DFT results

AlAs5Ga4 [Imm2, No. 44], -2.25% uniaxial strain along [100], other dimensions held; HSE06@PBE; computed bandgap energy 1.53 eV [measured: Al0.2Ga0.8As (alloy, F-43m): band gap 1.76 eV (film, low temperature, -400 mV bias, photocurrent onset)]
N5Nb3Ru2 [R-3m, No. 166]; DFT (PBEsol); DOS near E_F (about ±0.2 eV) 0.332 states/eV per atom
C2SiTi [P63mc, No. 186], -1.5% biaxial strain in the (0001) plane; DFT (PBEsol); computed E_g^dir 0.842 eV
AgAu3Cu2Sn2 [Pm, No. 6], -3% biaxial strain in the (001) plane; DFT (PBE); DOS near E_F (about ±0.2 eV) 0.322 states/eV per atom; energy difference ΔE with respect to the unstrained lattice 10.62 meV atom⁻¹; average of the two in-plane principal stresses (tension taken as positive) -2.996 GPa
Al2As2GaP [P3m1, No. 156], +1% biaxial strain in the (0001) plane; TASK; computed bandgap energy 2.35 eV
MoReSSe3 [P3m1]; PET-OMat-S (machine-learned potential) (remark: doubtful: it includes the strain energy of another functional's geometry); enthalpy of formation -0.41 eV/atom
CaNb2O6Pb [Amm2, No. 38]; SevenNet-l3i5 (machine-learned potential); volume per atom 13.6 Å³ per atom
MnMoN [I-4m2, No. 119]; DFT (PBE); computed bandgap energy 0.00 eV
Co3Ni2Si10 [Immm, No. 71], -2% biaxial strain in the (001) plane; MACE-MPA-0 (machine-learned potential); volume per atom 12.8 Å³ per atom
GeS2Zn [P4mm, No. 99], at 6 GPa; rev-vdW-DF2; volume per atom 17.9 Å³ per atom
TiWN2 [P3m1]; rSCAN; DOS near E_F (about ±0.2 eV) 0.173 states/eV per atom; Fermi-surface average of v_F 2.816 10⁵ m/s
B33 NiTi [Cmcm, No. 63]; r2SCAN meta-GGA; Fermi-surface average of v_F 2.742 10⁵ m/s; melting temperature T_m 1230 K [measured: NiTi (CsCl type, Pm-3m): melting point 1310 °C (congruent)]
HfN4Sc3 [Pm-3m, No. 221]; RPBE; volume per atom 11.7 Å³ per atom
coesite (SiO2) [C2/c]; DFT (PBEsol) (remark: without LO-TO splitting); top zone-centre optical mode 1195 cm⁻¹ [measured: SiO2 (P42/mnm): highest zone-centre phonon 966.2 cm⁻¹ (Raman)]
MgO6Si2Zn [R3, No. 146], -3.6% uniaxial strain along [11-20]; PET-OMAD-S (machine-learned potential); volume per atom 8.8 Å³ per atom
beta-Ge3N4 [P63/m], started as P63/m; PET-OMat-S (machine-learned potential); total energy with respect to the P31c structure 5.09 meV atom⁻¹
GeIn2O7Si [Cm, No. 8], +1% biaxial strain in the (010) plane; DFT (PBEsol); electron effective mass m* 0.29 m_0
Ge2HfO8Zr [I-4, No. 82], -1% biaxial strain in the (001) plane; SevenNet-0 (machine-learned potential); energy difference ΔE with respect to the unstrained lattice 2.841 meV atom⁻¹; average of the two in-plane principal stresses (tension taken as positive) -4.262 GPa
Ge3Ni2Pt2Si [Pm, No. 6]; r2SCAN meta-GGA (remark: doubtful: it includes the strain energy of another functional's geometry); enthalpy of formation -0.41 eV/atom
B2 TiPt [Pm-3m]; DFT-LDA; volume per atom 15.1 Å³ per atom [measured: volume 16.26 Å³/atom (diffraction)]
PtSi [P4/nmm, No. 129]; DFT (PBEsol); volume per atom 14.3 Å³ per atom [measured: PtSi (Pnma): volume 14.79 Å³/atom (diffraction)]
cubic Laves phase Au2Pb, -2% biaxial strain in the (001) plane; r2SCAN meta-GGA (remark: without LO-TO splitting); top zone-centre optical mode 180 cm⁻¹
NbSSe [R3m]; PBE+D3(BJ); enthalpy of formation -1.01 eV/atom
TiSi3C4 [Cm]; r2SCAN meta-GGA; enthalpy of formation 0.41 eV/atom